Simulation summary

Formula	Symmetry	Case	Method	Remark	Calculated Eg [eV]	measured
magnesium indium sulfide	R-3m	-	HSE06+D3	-	2.2	-
Cr3GaTiSe8	R3m	120-degree spin ordering	AM05	-	0.4	-
MoZr2N	Immm	-	r²SCAN	-	0.0	-
Hf4MgN2Te	P-6m2	-	MS0	-	0.0	-
Ag3VSe4	P-42m	-	HSE06	-	1.0	-
TiSn2Pt2Se10	P3m1	uniaxial [1-100] strain of +2.4%	r²SCAN0	doubtful	0.7	-
anti-La2O3-type magnesium nitride	-	-	HSE06	-	2.8	Mg3N2 (Ia-3): band gap 2.8 eV
MgAsP	C222	shear strain of +2.25% between the [001] and [010] directions	r²SCAN+rVV10	-	1.3	-